| crystal | symmetry | system | functional | remark | theoretical minimum direct band gap [eV] | experiment |
|---|---|---|---|---|---|---|
| GaY2BN4 | P3m1 | - | PBE0@PBE | - | 2.722 | - |
| spinel Rh2MgO4 | - | - | HSE06 | - | 3.203 | - |
| barium strontium hafnium oxide (BaSrHf2O6) | No. 44 | - | GGA-PBE | - | 3.875 | - |
| W4S7Se | No. 156 | -3% uniaxial deformation along [11-20] | LDA | - | 1.510 | - |
| Al3B5N8 | No. 8 | +1% uniaxial deformation along [100] | HSE06@PBE | - | 4.705 | - |
| ZrHfSi2O8 | No. 119 | (001)-plane biaxial strain: -1.5% | LDA | - | 5.300 | - |
| NaCl-type BaSe | - | - | r²SCAN | - | 2.564 | smallest direct gap 3.66 eV (NaCl type, single crystal, 2 K, direct gap at X point) |
| SiGe3 | No. 156 | - | HSE06 | - | 0.712 | - |
| hafnium zirconium sulfide (Hf2Zr3S10) | - | sheet, -1.2% in-plane biaxial strain | GGA-PBE | - | 1.084 | - |
| scandium indium aluminum nitride (Sc2InAlN4) | No. 119 | (100)-plane biaxial strain: +1.6% | GW (G0W0@PBEsol) | - | 2.843 | - |
| Al2PAs | No. 160 | - | PBE0@PBE | - | 3.623 | - |
| MoWS3Se | No. 156 | -2.4% uniaxial deformation along [0001] | HSE06@PBE | - | 1.940 | - |
| SnZn4SiO8 | No. 82 | lattice parameters set to Zn4GeSiO8 values | LDA | - | 1.848 | - |
| h-BN | No. 194 | (0001)-plane biaxial strain: +0.75% | GFN1-xTB (tight binding) | - | 3.282 | BN (hexagonal layered, P63/mmc): smallest direct gap 6.36 eV (film, 300 K, photocurrent excitation spectroscopy) |
| GeS | No. 225 | lattice parameters set to GeSe values | GGA-PBEsol | doubtful: the gap is so narrow that the bands may be crossed or inverted | 0.048 | unstrained GeS (Pnma): smallest direct gap 1.6 eV (single crystal, room-temperature absorption) |
| HfSnSiO6 | No. 3 | - | LDA | - | 3.327 | - |
| ZrHfS2Se2 | No. 156 | - | r2SCANh | - | 2.003 | - |
| HfSnSi2O8 | No. 5 | lattice parameters set to SnGeSi2O8 values | r²SCAN | - | 3.989 | - |
| 3C-SiC | F-43m | - | GW (G0W0@PBE) | - | 5.592 | smallest direct gap 6.0 eV (cubic, 300 K) |
| GeSiO4 | No. 65 | (001)-plane biaxial strain: +1.5% | GW (G0W0@PBE) | - | 5.311 | - |
| Rb2GeF6 | No. 164 | - | GW (G0W0@PBE) | - | 10.03 | - |
| Mg4SiGe | R-3m | +1.6% biaxial strain in the (0001) plane | PBE0@PBE | - | 1.844 | - |
| Cd2Zn3S4Se | R3m | - | WC | - | 1.367 | - |
| In2Si2O7 | No. 12 | (100)-plane biaxial strain: +0.75% | HSE06@PBE | - | 4.360 | - |
| W2S3Se | - | sheet | GGA-PBEsol | - | 1.837 | - |
| calcium zirconium tin oxide (Ca2ZrSnO6) | No. 123 | lattice parameters set to Sr2ZrSnO6 values | HSE06@PBE | - | 4.685 | - |
| BaAl2HfO6 | R32 | at 4.5 GPa | HSE06@PBE | - | 5.055 | - |
| scandium aluminum indium nitride (Sc2AlIn3N6) | No. 12 | sheared by +3.38% between the [100] and [010] axes | GW (G0W0@PBEsol) | - | 2.995 | - |
| cubic ZrO2 | - | pressure: 3 GPa | GW (G0W0@PBE) | - | 5.142 | ZrO2 (monoclinic, P21/c) at ambient pressure: smallest direct gap 5.3 eV (electron energy loss spectroscopy) |
| yttrium chloride (Y2Cl3) | No. 12 | - | WC | - | 0.726 | optical gap 1.14 eV (at room temperature, from optical reflectance, on a pressed powder) |
| LuAgSe2 | P212121 | - | HSE06@PBE | - | 2.196 | - |
| Ge3Si3N8 | No. 6 | sheared by +1.5% between the [100] and [010] axes | PBE0@PBE | - | 5.634 | - |